Calculated properties

Within DFT-r2SCAN, B2 NiAl (Pm-3m) (-1.6% uniaxial strain along [001]) is found to have an atomic volume of 11.7 A^3/atom. Measurements on unstrained NiAl (Pm-3m) find a volume of 11.96 Å³/atom (diffraction). monoclinic VTi3Si4 (Pm) was studied in PET-OMat-S (machine-learned potential), where its atomic volume equals 14.5 A^3/atom. Within PET-OMat-S+D3(BJ) (machine-learned potential), hexagonal ordered In0.5Ga0.5Te (P-6m2) is found to have an atomic volume of 32.4 A^3/atom. hexagonal ReMoSe4 (P-6m2) was studied in PBE+D3(BJ), where its atomic volume equals 19.4 A^3/atom. orthorhombic SnGeO2S2 (Cmmm) was studied in DFT-PBE, where its atomic volume equals 15.9 A^3/atom. Within DFT-PBEsol, trigonal ordered W0.375Mo0.625N (P3m1) is found to have an atomic volume of 9.9 A^3/atom. α-WO3 (P4/ncc) (+3% equibiaxial strain in (100)) was studied in PET-OMAD-S (machine-learned potential), where its atomic volume equals 14.4 A^3/atom. Measurements on unstrained WO3 (P4/ncc) find a volume of 13.74 Å³/atom (diffraction). Within DFT-PBE, tetragonal WS3 (P4/ncc) is found to have an atomic volume of 27.8 A^3/atom. monoclinic Nb3AsP2 (Cm) (-1% equibiaxial strain in (010)) was studied in DFT-r2SCAN, where its atomic volume equals 16.3 A^3/atom. Within PET-OMat-S (machine-learned potential), LaYAl2O6 (P4/mmm) (at 20 GPa) is found to have an atomic volume of 9.8 A^3/atom. monoclinic NbYMg2O6 (Cc) was studied in MACE-MPA-0 (machine-learned potential), where its atomic volume equals 13.6 A^3/atom. SiGeO4 (I41md) (+2% uniaxial strain along [001]) was studied in PBEsol+D3(BJ), where its atomic volume equals 8.7 A^3/atom. Within DFT-PBE, rhombohedral Pb2Pt3TeS (R3m) (+0.75% equibiaxial strain in (0001)) is found to have an atomic volume of 24.0 A^3/atom. Within PET-MAD-S 1.6 (machine-learned potential), GeSi4 (R-3m) (-1.5% uniaxial strain along [1-100]) is found to have an atomic volume of 20.5 A^3/atom. Within GFN1-xTB (tight binding), hexagonal ordered Ge0.75Si0.25 (P6_3mc) is found to have an atomic volume of 23.7 A^3/atom. Within DFT-PBE, tetragonal SnHfO4 (P4/mmm) is found to have an atomic volume of 11.3 A^3/atom. Within MACE-MPA-0+D3(BJ) (machine-learned potential), trigonal ordered WS0.75Se1.25 (P3m1) (+1.5% axial strain in the [0001] direction) is found to have an atomic volume of 19.8 A^3/atom. Within GFN1-xTB (tight binding), GaB5N5P (P3m1) is found to have an atomic volume of 7.9 A^3/atom. MoW2Se9 (Cmmm) was studied in DFT-PBEsol, where its atomic volume equals 31.7 A^3/atom. monoclinic SnSi2O6 (C2) (at p = 3 GPa) was studied in DFT-PBE, where its atomic volume equals 13.6 A^3/atom. orthorhombic WHfTaC3 (Imm2) was studied in MACE-MPA-0 (machine-learned potential), where its atomic volume equals 11.3 A^3/atom. Within PBE+D3(BJ), rhombohedral Sb2Se2Te (R3m) (+1.5% equibiaxial strain in (0001)) is found to have an atomic volume of 28.2 A^3/atom. As measured, unstrained Sb2Se2Te (R3m) has a volume of 28.79 Å³/atom (diffraction). Within PET-OMAD-S (machine-learned potential), monoclinic NbHfN2 (C2/m) is found to have an atomic volume of 11.3 A^3/atom. Within DFT-PBEsol, tetragonal ordered Sc0.5In0.5N (P4/mmm) is found to have an atomic volume of 11.9 A^3/atom. Within DFT-PBEsol, cubic CdPdLu4 (F-43m) is found to have an atomic volume of 23.8 A^3/atom. Within rev-vdW-DF2, AlB5N6 (Amm2) is found to have an atomic volume of 9.6 A^3/atom. monoclinic SnPbK2O3 (C2) was studied in DFT-PBEsol, where its atomic volume equals 20.9 A^3/atom. monoclinic ordered Sn0.25Ge0.75Se (C2/m) (+1% equibiaxial strain in (001)) was studied in WC, where its atomic volume equals 23.7 A^3/atom. 1T-CrTe2 was studied in DFT (LDA), where its atomic volume equals 23.4 A^3/atom. rhombohedral Sn2PbAu2Li (R3m) was studied in DFT (LDA), where its atomic volume equals 23.2 A^3/atom. orthorhombic Ti2SO (Imm2) (+2% axial strain in the [100] direction) was studied in DFT-PBEsol, where its atomic volume equals 12.2 A^3/atom. Within DFT-PBE, orthorhombic Pb4Ni4Pr3 (Immm) is found to have an atomic volume of 22.5 A^3/atom.